DFT results

Q: What does HSE06@PBE give for the (11-20) surface of ferroelectric LiNbO3 (R3c) (5.1 Å film)?
A: The calculated direct gap E<sub>g</sub>,dir is 5.502 eV.
When bulk LiNbO3 (R3c) is measured, the smallest direct gap is 3.9 eV (single crystal, 298 K, direct transition).

Q: What does r2SCAN meta-GGA give for neutral V<sub>O</sub> (site 4 of 8) in HfZrSi<sub>2</sub>O<sub>8</sub> (Pm, no. 6) (pure-element reservoirs, 24-atom supercell) (remark: doubtful: it includes the strain energy of another functional's geometry)?
A: The formation enthalpy is 6.13 eV.

Q: What does AM05 give for a neutral O vacancy in rutile VO2 (P42/mnm) (24-atom cell)?
A: The density of states N(E) averaged over approximately E<sub>F</sub> ± 0.4 eV is 0.576 states/eV per atom, the spin polarisation near the Fermi level is 46.14 % and the largest local magnetic moment (spin contribution) is 1.281 Bohr magnetons.

Q: What does HSEsol give for neutral As<sub>In</sub> (next to 1 As and 3 Sb) in In<sub>3</sub>Ga<sub>2</sub>As<sub>3</sub>Sb<sub>2</sub> (Cm, no. 8) (30-atom supercell)?
A: The calculated energy separation between the highest filled and lowest empty states is 0.000 eV.

Q: What does PBEsol+D3(BJ) give for a sheet of BeCl2 (P-3m1) (1 layer)?
A: The ionization potential (IP) is 7.51 eV.

Q: What does PBE+D3(BJ) give for In<sub>Zn</sub> (site 1 of 2) in MgCdZn<sub>2</sub>S<sub>4</sub> (R3m, no. 160) (1 out of 8) (remark: doubtful: it includes the strain energy of another functional's geometry)?
A: The substitutional energy is 1.44 eV.

Task: estimate the rVV10 result for a neutral Nb vacancy in Li2TaNbO6 (R3) (40-atom cell, from the pure elements) (remark: doubtful: it includes the strain energy of another functional's geometry).
Answer: formation enthalpy 16.75 eV

Q: What does DFT-LDA give for the MgZnO<sub>2</sub>(001) surface (I4<sub>1</sub>/amd, no. 141) (6.5 Å thick film)?
A: The calculated direct gap E<sub>g</sub>,dir is 2.524 eV.
As measured, MgZnO2 (alloy, P63mc) has a band gap of 4.5 eV (film).